Task: estimate the PBEsol result for α-PbF₂ (Pnma) (+1% biaxial strain in the (010) plane) (remark: without LO-TO splitting).
Answer: highest optical phonon frequency at Γ 348 cm-1
Experiment gives unstrained PbF2 (Fm-3m) a highest zone-centre phonon of 257 cm⁻¹ (300 K, Raman scattering).

Q: What does MACE-MPA-0+D3(BJ) (machine-learned potential) give for MgCdZn₂O₄ (Amm2) (-0.75% uniaxial strain along [010])?
A: The volume is 13.7 Å^3/atom.

Task: estimate the GFN1-xTB (tight binding) result for SiGe (Cm) (-2% biaxial strain in the (010) plane).
Answer: volume 22.5 Å^3/atom

Q: What does PBEsol give for FeGeSi (Ima2) (spins alternating (110) planes)?
A: The volume is 12.8 Å^3/atom.